At the GGA-PBEsol level, Ti4VC2N3 (R3m) shows an E_form of -1.40 eV atom⁻¹.

At the r²SCAN level, La2RhIn4Si2 (I4/mmm) shows a D(E) averaged from about 0.2 eV below to about 0.2 eV above E_F of 0.422 states/eV per atom, a polycrystalline shear modulus in the Voigt-Reuss-Hill approximation of 43.83 GPa, a Young's modulus (Voigt–Reuss–Hill average) of 110.1 GPa, an elastic constant C11 of 128.6 GPa, an elastic constant C12 of 44.55 GPa and an elastic constant C13 of 44.13 GPa.

At the MACE-MPA-0 (machine-learned potential) level, PtCo2 (Fd-3m) shows a polycrystalline shear modulus in the Voigt-Reuss-Hill approximation of 73.29 GPa, a Young's modulus (Voigt–Reuss–Hill average) of 198.3 GPa, an elastic constant C11 of 303.4 GPa, an elastic constant C12 of 186.2 GPa, an elastic constant C44 of 85.10 GPa and a VRH Poisson's ratio of 0.353.

According to r²SCAN+rVV10, Pt3Se4 (R-3m) has a mean atomic volume of 20.1 Å^3/atom.

At the PET-OMAD-S (machine-learned potential) level, Hf4BP3 (Pm-3m) (pressurized to 4.5 GPa) shows a mean atomic volume of 16.0 Å^3/atom.

According to HSE06+D3(BJ), TiZr2S5Se (Cm) (-1.5% biaxial strain in the (001) plane) has a strong-absorption onset (α = 10 μm⁻¹) of 1.891 eV, a spectral reflectance at 589 nm of 38.16 %, a RI at 589 nm of 4.025, an extinction coefficient at 589 nm of 0.885, a RI at 193 nm of 2.267 and an extinction coefficient at 193 nm of 1.819.

At the LDA level, SrCu2O3 (Cmmm) (ε_[001] = +1.5%, uniaxial) shows a D(E) averaged from about 0.2 eV below to about 0.2 eV above E_F of 0.305 states/eV per atom.

At the r²SCAN level, HfAuZn4 (P6/mmm) shows a cell length a of 4.307 Å, a unit cell dimension c of 5.878 Å, a density ρ of 11.20 g/cc, a mean nearest-neighbor separation of 2.621 Å, a minimum distance from Zn to its nearest neighbors of 2.487 Å and a maximum distance from Zn to its first-shell neighbors of 2.487 Å.

At the MS-PBEl level, niobium monosulfide (NbS) (Fm-3m) shows an E_form of -0.35 eV atom⁻¹.

According to GGA-PBEsol, Au5Al (P4/mmm) has a mean atomic volume of 16.6 Å^3/atom.

At the GGA-PBEsol level, VTi2Si2C5 (P3m1) shows an elastic constant C33 of 298.1 GPa, an elastic constant C44 of 34.22 GPa, a maximum local spin moment of 0.041 μ_B, a VRH Poisson's ratio of 0.352, a longitudinal sound velocity v_l (polycrystalline) of 8.537 km/s and a polycrystalline transverse sound velocity of 4.076 km/s.

At the LDA level, WMg6 (Fm-3m) shows a mean atomic volume of 21.0 Å^3/atom.

At the r²SCAN+D4 level, C26H16O2 (P2/c) shows an E_form of -0.09 eV atom⁻¹.

At the r²SCAN level, WCo3Si5 (I-4m2) (+1.6% biaxial strain in the (001) plane) shows a D(E) averaged from about 0.2 eV below to about 0.2 eV above E_F of 0.264 states/eV per atom, an E(ε) − E(0) of 6.400 meV per atom and an average in-plane stress (tensile positive) of 4.995 GPa.

According to GGA-PBEsol, yttrium fluoride (YF3) (P63/mmc) has a hole conductivity effective mass (directional harmonic mean) of 2.266 m₀.

According to GGA-PBEsol, CoAu2Sn2 (P3m1) has a D(E) averaged from about 0.2 eV below to about 0.2 eV above E_F of 0.467 states/eV per atom, a polycrystalline shear modulus in the Voigt-Reuss-Hill approximation of 25.75 GPa, a Young's modulus (Voigt–Reuss–Hill average) of 71.84 GPa, an elastic constant C11 of 154.7 GPa, an elastic constant C12 of 102.5 GPa and an elastic constant C13 of 99.48 GPa.

At the r²SCAN+SOC level, Sb3Te4 (P63/m) shows a D(E) averaged from about 0.4 eV below to about 0.4 eV above E_F of 0.480 states/eV per atom.

At the SCAN level, Tl4CdHgSi2Te8 (P-42m) shows a mean atomic volume of 32.1 Å^3/atom.

At the BEEF-vdW level, Sc2MnGeO6 (R3) shows a maximum local spin moment of 4.428 μ_B.

In experiments on GaTe0.5Se0.5 (alloy, monoclinic, C2/m), the band gap is 1.8 eV (nanostructure, photoluminescence). According to MS1, Ga2TeSe (P3m1) (P3m1 site ordering, fraction of unlike pairs = 0%) has a calculated bandgap energy of 0.89 eV.

At the LDA level, NbSe2 (P63mc) (+1% uniaxial strain along [11-20]) shows a D(E) averaged from about 0.4 eV below to about 0.4 eV above E_F of 0.747 states/eV per atom.

According to GGA-PBEsol, InGaAl5P7 (R3m) has a θ_D^el of 458.0 K.

At the LDA level, 2H-YCuO2 ((10-10) biaxial strain, ε = -1.2%) shows a m_e* of 0.78 m₀.

At the r²SCAN-L level, BaSb5O8 (P4/m) shows a mean atomic volume of 17.0 Å^3/atom.